Calculated properties

EAM (force field) predicts that Ni (Fm-3m) has a volume of 11 Å³ per atom. When it is measured, the volume is 10.94 Å³/atom (293 K, diffraction).
r2SCAN gives diamond cubic silicon (Fd-3m) a volume of 20 Å³ per atom. In the lab, it shows a volume of 20.02 Å³/atom (298 K, diffraction).
PBE gives Ni3Ru2Al3 (Pmm2) a volume of 13 Å³ per atom.
r2SCAN gives Co3Ni2Si10 (Immm) (-2% biaxial strain in the (001) plane) a volume of 12 Å³ per atom.
rev-vdW-DF2 gives Zn2PBr (R3m) a volume of 24 Å³ per atom.
PBE predicts that SnPbSi (P3m1) has a volume of 33 Å³ per atom.
PBE+D3(BJ) gives SiSe2 (Ibam) (-1.2% uniaxial strain along [001]) a volume of 27 Å³ per atom. Measurements on unstrained SiSe2 (Ibam) find a volume of 28.28 Å³/atom (diffraction).
PBEsol predicts that AlGa3PAs3 (Pm) has a volume of 22 Å³ per atom.
CHGNet 0.3.0 (machine-learned potential) predicts that BaCdPF (P4/nmm) has a volume of 23 Å³ per atom.
PET-OMAD-S (machine-learned potential) gives AgCuAl (C2/m) a volume of 14 Å³ per atom.
PBE+D3(BJ) predicts that Pt3S2Se4 (P3m1) (+1.5% biaxial strain in the (0001) plane) has a volume of 19 Å³ per atom.
PBE gives NiAs-type titanium monosulfide a volume of 15 Å³ per atom. Experimentally, it has a volume of 15.18 Å³/atom (diffraction).
PBE+D3(BJ) predicts that In2GaSb3 (P3m1) has a volume of 33 Å³ per atom.
LDA gives AgBiO2 (R-3m) a volume of 18 Å³ per atom.
PBEsol gives MoAl2 (Fm-3m) a volume of 18 Å³ per atom.
r2SCAN gives Ti2Pt2GeSi (Pmn2_1) (-0.5% [010] uniaxial strain) a volume of 15 Å³ per atom.
PBE+U predicts that NaCrGa4O8 (Pmna) has a volume of 11 Å³ per atom.
PET-OMAD-S (machine-learned potential) gives Sn5C4Ge (R3m) (external pressure of 5 GPa) a volume of 17 Å³ per atom.
PBE gives LiLu4Co (F-43m) a volume of 24 Å³ per atom.
r2SCAN predicts that B2 ScAl (Pm-3m) (-1.2% biaxial strain in the (001) plane) has a volume of 19 Å³ per atom.
PBE predicts that BaGe4 (I4/mmm) has a volume of 26 Å³ per atom.
r2SCAN predicts that BiTiO3 (R-3c) has a volume of 12 Å³ per atom.
GFN1-xTB (tight binding) gives InGaN2 (Cm) a volume of 15 Å³ per atom.
PBEsol gives CsRb3Se6 (Cm) ((001)-plane biaxial strain: -1.5%) a volume of 33 Å³ per atom.